Simulation summary

formula	symmetry	case	expt.	theory	atomic volume [Å³ per atom]
C16H8Br8GaS4Se8	C2/c	+0.5% uniaxial strain along [001]	unstrained C16H8Br8GaS4Se8 (C2/c): volume 19.03 Å³/atom (293 K, diffraction)	r2SCAN+D3(BJ)-ATM	19.0